First-principles data

According to PET-OMat-S (machine-learned potential), β-beryllium oxide ((001) biaxial strain, ε = -2%) has an energy relative to the unstrained cell of 7.391 meV/atom and a mean in-plane stress, positive in tension of -8.098 GPa.

At the PW91 level, Mo2Se3Te in P3m1, #156 (remark: doubtful: it includes the strain energy of another functional's geometry) shows a formation energy of -0.5 eV per atom.

At the DFT-PBEsol level, PbZn3S4 in P3m1 shows a hole mass (harmonic mean over directions) of 0.592 m_e.

According to DFT-PBE, PbSrSn2O6 in Fm-3m has a lowest optical phonon at the zone centre (negative if imaginary) of -174.7 cm⁻¹.

According to DFT-PBE, GeSi5N8 in Pm, #6 (uniaxial strain ε = -2% along [100]) has a calculated smallest direct gap of 4.073 eV.

According to PET-OMAD-S (machine-learned potential), rock-salt vanadium carbide has a bulk modulus of 283 GPa.

According to DFT-PBE, the rhodium cobalt lead phosphide Rh4CoPb2P in Pbam, #55 has a net magnetic moment of 0.0 μB per atom.

According to DFT-r2SCAN, low cristobalite (silica) (uniaxial strain ε = -1.2% along [100]) has a hole mass (harmonic mean over directions) of 1.915 m_e, an energy relative to the unstrained cell of 0.646 meV/atom and a uniaxial stress, positive in tension of -0.610 GPa.

At the DFT-PBE level, the barium niobium tin oxide Ba2NbSnO6 in P4/mmm, #123 ((001) biaxial strain, ε = -0.75%) shows an energy relative to the unstrained cell of 1.727 meV/atom and a mean in-plane stress, positive in tension of -2.240 GPa.

According to RPBE, ZrC12 in Fm-3m has a density of states within about 0.4 eV of the Fermi level of 0.440 states/eV per atom.

According to DFT-PBE, the cadmium zinc oxide CdZn2O3 in Cmc2_1, #36 ((001) in-plane biaxial strain of +2%, no out-of-plane cell relaxation) has a mean in-plane stress, positive in tension of 4.736 GPa.

According to EAM (force field), cobalt (Co) in Fm-3m, #225 has a shear modulus (Hill average) of 59.92 GPa, a Young's modulus (Hill average) of 161.4 GPa, an elastic constant C11 of 213.5 GPa, an elastic constant C12 of 157.4 GPa, an elastic constant C44 of 99.09 GPa and a Poisson's ratio (Hill average) of 0.347. In the lab, it shows a Young's modulus of 199.7 GPa (β (fcc), 298 K), a C11 of 225 GPa (298 K), a C12 of 160 GPa (298 K), a C44 of 92 GPa (298 K) and a Poisson's ratio of 0.337 (β (fcc), 298 K). In the lab, Co (P63/mmc) shows a shear modulus of 76.532 GPa.

At the r2SCAN+D4 level, η2-AlCu in C2/m, #12 ((001) in-plane biaxial strain of +3%, no out-of-plane cell relaxation) shows a density of states within about 0.2 eV of the Fermi level of 0.201 states/eV per atom.

According to HSE06@PBE, CdP2 in I4122 has a calculated band gap of 1.3 eV. Experimentally, CdP2 (P43212) has a band gap of 2.02 eV (single crystal, 293 K).

At the DFT-r2SCAN level, FeNiGeO4 in Pnma, #62 shows a net magnetic moment of 0.0 μB per atom.

At the GFN1-xTB (tight binding) level, GaB5N5As in P3m1 shows a volume of 9 Å³ per atom.

At the AM05 level, alpha-aluminum fluoride shows a bulk modulus of 28 GPa. Measurements on AlF3 (R-3c) find a bulk modulus of 53.06 GPa (powder, 295 K, diamond-anvil X-ray diffraction).

According to DFT-PBE, TaMoS2Se2 in P-6m2 (remark: doubtful: it includes the strain energy of another functional's geometry) has a formation energy of -0.8 eV per atom.

According to HSE06@PBE, a sheet of W3S4Se2 has a calculated smallest direct gap of 2.400 eV.

According to r2SCAN+SOC, the lead tin titanium oxide Pb2SnTiO6 in Fm-3m, #225 ((001) biaxial strain, ε = -1.5%) has a volume of 13 Å³ per atom.

At the DFT-r2SCAN level, AlB2N3 in Cmc21 (at 4 GPa) shows a volume of 7 Å³ per atom.

At the DFT-PBEsol level, the sodium magnesium aluminum sulfide NaMgAlS3 in C2/c, #15 shows a calculated band gap of 2.0 eV.

According to DFT-PBEsol, tetraindium triselenide (In4Se3) in Pnnm, #58 ((001) in-plane biaxial strain of +3.6%, no out-of-plane cell relaxation) (remark: doubtful: the gap is so narrow that the bands may be crossed or inverted) has a calculated smallest direct gap of 0.114 eV. Experimentally, unstrained In4Se3 (Pnnm) has a band gap of 0.65 eV.

According to MACE-MPA-0 (machine-learned potential), SrAl2B2S7 in R32, #155 has a lowest optical phonon at the zone centre (negative if imaginary) of -97.26 cm⁻¹.

According to DFT (LDA), Si3Ge2Sn in P3m1 has a bulk modulus of 73 GPa.

According to PW91, the Cs-Rb compound Cs3Rb in Fm-3m, #225 ((111) biaxial strain, ε = +2%) has a volume of 83 Å³ per atom.

At the MACE-MPA-0 (machine-learned potential) level, the gallium aluminum antimonide GaAl2Sb3 in Cm, #8 (Imm2 ordering) shows a volume of 30 Å³ per atom.

At the DFT-PBEsol level, the Ti-Nb-Ru compound TiNbRu2 in P4/mmm, #123 shows a formation energy of -0.5 eV per atom.

According to DFT-r2SCAN, MgCdSiGeO6 in R3, #146 has a hole mass (harmonic mean over directions) of 2.097 m_e.

According to r2SCAN+D3(BJ)-ATM, Sr2HfGeO6 in Fm-3m, #225 has a formation energy of -3.1 eV per atom.

At the PBE+D3(BJ) level, the vanadium tin selenide VSnSe4 in P2/m, #10 (at the lattice parameters of VSnS4) shows a net magnetic moment of 0.1 μB per atom.

According to PET-OMAD-S (machine-learned potential), WReS2Te2 in P3m1, #156 (remark: doubtful: it includes the strain energy of another functional's geometry) has a formation energy of -0.2 eV per atom.